Computed values

## P2PtSi [P-4m2]
r²SCAN results
density: 6.484 g/cm³
mean distance to the nearest neighbour: 2.279 Å
lattice constant a: 3.559 Å
lattice constant c: 5.764 Å
mean distance from the Pt site to its 4 nearest neighbours: 2.312 Å

## Cd3S2Se [Pmn2_1]
LDA results
energy of formation: -0.6 eV/atom

## As2Ba2Sr [P-3m1], biaxially strained by -1.5% in the (0001) plane
PET-OMAD-S (machine-learned potential) results
lowest optical phonon at the zone centre (negative if imaginary): 67.42 cm⁻¹

## WC-type NbN [P-6m2], +3% shear strain between [11-20] and [1-100]
r²SCAN results
remark: without LO-TO splitting
top optical phonon: 534 cm-1

## ordered Mg0.75Zn0.25O [P4/mmm]
r²SCAN results
volume: 9 Å³/atom

## Cd2Mg2S3Se [Pmm2]
HSE results
calculated smallest direct gap: 2.814 eV

## Cs2SnSb2 [Ibam]
GGA-PBEsol results
elastic Debye temperature: 95.15 K

## AlNbPd2 [P4/mmm], 8 GPa
r²SCAN results
lattice constant a: 2.826 Å
lattice constant c: 7.268 Å
density: 9.520 g/cm³
mean distance to the nearest neighbour: 2.620 Å
shortest distance from Al to its first shell of neighbours: 2.552 Å
longest distance from Al to its first shell of neighbours: 2.826 Å

## Sb2ScY [R-3m]
rSCAN results
remark: doubtful: it includes the strain energy of another functional's geometry
energy of formation: -1.3 eV/atom

## AlInSe4Zn [I-4]
LDA results
elastic Debye temperature: 245.1 K

## In6P2As3Sb [Pmm2]
GGA-PBEsol results
remark: without LO-TO splitting
top optical phonon: 316 cm-1

## WC-type zirconium monosulfide, +2% biaxial (10-10) strain at constant perpendicular cell length
r²SCAN results
density of states within about 0.2 eV of the Fermi level: 0.079 states/eV per atom
energy relative to the unstrained cell: 15.10 meV/atom
mean in-plane stress, positive in tension: 6.505 GPa

## CdGeAsSb [Cc], +2% biaxial strain in the (100) plane
GAM results
lowest optical phonon at the zone centre (negative if imaginary): 43.29 cm⁻¹

## AgCaPdZn [R3m]
HSE results
volume: 21 Å³/atom

## CoCs2FS2 [P-3m1], uniaxial strain ε = +0.75% along [0001]
GGA-PBEsol results
energy relative to the unstrained cell: 0.330 meV/atom
uniaxial stress, positive in tension: 0.669 GPa

## tetradymite-type Bi2Se2Te, biaxially strained by -1.5% in the (0001) plane
rVV10 results
volume: 31 Å³/atom
measured: unstrained Bi2Se2Te (R-3m): volume 29.43 Å³/atom (diffraction)

## Pb3HgSeTe3 [Amm2]
HSE results
calculated smallest direct gap: 1.062 eV

## HfPt2Se5Te [Cm]
optB86b-vdW results
mean electron mass: 0.79 m_e

## CdO6PtSn2 [Cmmm], 1.5 GPa
HSE results
volume: 12 Å³/atom

## S4SeSn [P2/m]
r2SCAN+rVV10 results
density: 4.064 g/cm³
mean distance to the nearest neighbour: 2.538 Å
lattice constant a: 5.921 Å
lattice constant b: 3.621 Å
lattice constant c: 6.212 Å
β of the conventional cell: 90.36 °

## CdSSe2TeZn3 [Amm2]
GGA-PBEsol results
bulk modulus: 57 GPa

## PbTiF6 [Fm-3m]
HSE results
calculated band gap: 5.6 eV

## Co7RhTa4 [P-1]
GGA-PBEsol results
density: 13.53 g/cm³
mean distance to the nearest neighbour: 2.512 Å
lattice constant a: 4.447 Å
lattice constant b: 6.039 Å
lattice constant c: 6.381 Å
mean distance from Rh to its 12 nearest neighbours: 2.619 Å

## Be2SSe2Zn [Cmc2_1]
PET-MAD-S 1.6 (machine-learned potential) results
volume: 18 Å³/atom